1. ZrO2 (zirconium oxide) in No. 137: MACE-MPA-0 (machine-learned potential) cell volume per atom 11.8 Å3/atom [experiment: volume = 11.16 Å³/atom (diffraction)]
2. BaNiSb (barium nickel antimonide) in No. 198: r2SCAN cell volume per atom 27.5 Å3/atom